First-principles data

Task: estimate the PBE result for Ba₂LaTaO₆ (space group #148) (ε_[0001] = -0.75%, uniaxial).
Answer: volume 16.5 Å³ per atom

Q: What does PBE give for Sc2AlGa3P6 (space group Cm) (at 1.5 GPa)?
A: The volume is 18.3 Å³ per atom.

Q: What does r2SCAN give for AlB2-type HfB₂ (space group #191)?
A: The volume is 9.9 Å³ per atom.
As measured, it has a volume of 9.90 Å³/atom (diffraction).

Q: What does PBE give for InGa₂P₃ (space group #156)?
A: The volume is 22.7 Å³ per atom.

Task: estimate the PBEsol result for Zr2WVO8 (space group Cmmm).
Answer: volume 11.8 Å³ per atom

Q: What does PBEsol give for YAl2 (space group Fd-3m)?
A: The volume is 19.8 Å³ per atom.

Q: What does GFN1-xTB (tight binding) give for c-BP (ε_[111] = -4.5%, uniaxial)?
A: The volume is 11.6 Å³ per atom.
When unstrained BP (F-43m) is measured, the volume is 11.77 Å³/atom (diffraction).

Task: estimate the PBE result for ordered In₀.₅Ga₁.₅O₃ (space group #8) (ε_[010] = +1.5%, uniaxial).
Answer: volume 12.0 Å³ per atom

Q: What does PBEsol give for AlSb (space group #59)?
A: The volume is 23.2 Å³ per atom.
When AlSb (F-43m) is measured, the volume is 28.86 Å³/atom (diffraction).

Q: What does LDA give for YZn₃PAs₂ (space group #187) ((112̄0)-plane biaxial strain: +0.75%)?
A: The volume is 24.7 Å³ per atom.

Q: What does r2SCAN give for Rh5B4 (space group P63/mmc)?
A: The volume is 10.8 Å³ per atom.
As measured, it has a volume of 10.72 Å³/atom (diffraction).

Q: What does r2SCAN give for HfTi₂V₂N₅ (space group #166) (ε_[0001] = -0.8%, uniaxial)?
A: The volume is 9.6 Å³ per atom.